Calculated properties

Q: What does MS-PBEl give for Mg2Zn2CdO5 in Cm?
A: The formation energy is -1.74 eV/atom.

Task: estimate the PBEsol result for MnCr2Se4 in P-1, triclinic (-2% equibiaxial strain in (001)).
Answer: longest distance from Mn to its first shell of neighbours 2.592 Å and strain normal to the (001) plane 1.758 %

Task: estimate the r2SCAN result for Sr2SSe in R3m, rhombohedral.
Answer: lattice constant a 4.274 Å, lattice constant c 22.35 Å, density 4.033 g/cm³ and mean distance to the nearest neighbour 3.058 Å

Q: What does vdW-DF3-opt1 give for As4Se3 (tetraarsenic triselenide) in R-3m, rhombohedral?
A: The lowest optical phonon at the zone centre (negative if imaginary) is 38.31 cm⁻¹.

Q: What does vdW-DF3-opt2 give for Al6As5Sb in P3m1, trigonal?
A: The hole mass (harmonic mean over directions) is 0.280 m_e.

Q: What does WC give for NaZnAsO4 in I-4?
A: The electron effective mass is 0.45 m_e.

Task: estimate the PET-OMat-S (machine-learned potential) result for Zr2TiCu in P4/mmm, tetragonal.
Answer: elastic constant C44 64.72 GPa, Poisson's ratio (Hill average) 0.311, longitudinal speed of sound in a polycrystal 4.976 km/s, transverse speed of sound in a polycrystal 2.608 km/s and elastic Debye temperature 326.6 K

Task: estimate the BLYP result for Cs2KIrO6 in Fm-3m, cubic (remark: doubtful: it includes the strain energy of another functional's geometry).
Answer: formation energy -1.11 eV/atom

Task: estimate the AK13 result for GeH (germanium monohydride) in R-3m, rhombohedral (same cell size and shape as SiH).
Answer: calculated band gap 2.41 eV

Task: estimate the SevenNet-l3i5 (machine-learned potential) result for Ba2CoZnN in P4/mmm.
Answer: elastic constant C44 15.40 GPa, Poisson's ratio (Hill average) 0.260, longitudinal speed of sound in a polycrystal 3.705 km/s, transverse speed of sound in a polycrystal 2.111 km/s and elastic Debye temperature 239.1 K

Q: What does vdW-DF give for Sr2AuAs in Fm-3m, cubic (same cell size and shape as Ca2AuAs) (remark: without LO-TO splitting)?
A: The highest zone-center phonon is 151 cm-1.

Q: What does HSE06 give for MoGe in P4/nmm, tetragonal (remark: doubtful: the smearing may have much effect on the result; without LO-TO splitting)?
A: The highest zone-center phonon is 270 cm-1.

Task: estimate the vdW-DF-cx result for LaTaO4 in I41/amd (remark: without LO-TO splitting).
Answer: highest zone-center phonon 892 cm-1
Measurements on LaTaO4 (P21/c) find a highest zone-centre phonon of 832 cm⁻¹ (polycrystal, 97.5% dense, infrared reflectivity fit).

Q: What does r2SCAN+rVV10 give for PbS2 (lead(IV) sulfide) in Pa-3, cubic?
A: The formation energy is -0.46 eV/atom.

Task: estimate the r2SCAN result for Al2NP in Pmc21 (-1.5% uniaxial strain along [010]).
Answer: energy relative to the unstrained cell 1.995 meV/atom and uniaxial stress, positive in tension -2.809 GPa

Task: estimate the MACE-MPA-0 (machine-learned potential) result for ScZrTi2Sb2 in I4mm, tetragonal.
Answer: elastic constant C44 45.58 GPa, Poisson's ratio (Hill average) 0.307, longitudinal speed of sound in a polycrystal 5.071 km/s, transverse speed of sound in a polycrystal 2.677 km/s and elastic Debye temperature 324.4 K

Task: estimate the LDA result for NiAlAs in F-43m (on the lattice of NiAlP).
Answer: magnetic moment 0.00 μB/atom

Task: estimate the TASK result for HfAuIn in F-43m, cubic.
Answer: electron effective mass 0.38 m_e

Q: What does HSE06 give for La2CuAg in R3m?
A: The volume is 30.2 Å³/atom.

Q: What does r2SCAN give for Ru4NiPdAl4 in Amm2, orthorhombic?
A: The density is 8.478 g/cm³, the mean distance to the nearest neighbour is 2.551 Å, the lattice constant a is 4.185 Å, the lattice constant b is 4.186 Å, the lattice constant c is 15.15 Å and the mean distance from Ni to its 14 nearest neighbours is 2.778 Å.

Q: What does HSE06 give for NaHfS2 in R-3m?
A: The elastic constant C13 is 35.10 GPa, the elastic constant C33 is 101.0 GPa, the elastic constant C44 is 37.44 GPa, the Poisson's ratio (Hill average) is 0.239, the longitudinal speed of sound in a polycrystal is 4.629 km/s and the transverse speed of sound in a polycrystal is 2.709 km/s.

Task: estimate the LDA result for beta-ZrSi in Cmcm.
Answer: density of states within about 0.2 eV of the Fermi level 0.272 states/eV per atom and mean Fermi velocity 5.092 10⁵ m/s

Task: estimate the r2SCAN result for InS (indium monosulfide) in Pnnm, orthorhombic (-1% equibiaxial strain in (100)).
Answer: lattice constant a 4.806 Å, lattice constant b 10.55 Å, lattice constant c 3.924 Å, density 4.904 g/cm³, mean distance to the nearest neighbour 2.520 Å and shortest distance from S to its first shell of neighbours 2.520 Å
In the lab, InS (orthorhombic, Pnnm) shows a = 4.451, b = 10.65, c = 3.946 Å (single crystal, 275 K, single-crystal X-ray diffraction, on the paper's own axes). In the lab, unstrained InS (orthorhombic, Pnnm) shows a density of 5.2 g/cm³ (298 K).

Q: What does PBEsol give for GaTaO4 (gallium tantalate) in Cmmm, orthorhombic (uniaxially strained by +1% along [100])?
A: The lowest optical phonon at the zone centre (negative if imaginary) is 105.8 cm⁻¹, the mean lattice thermal conductivity at 300 K is 16.09 W/(m K) and the mean lattice thermal conductivity at 300 K with a single isotope of each element is 16.14 W/(m K).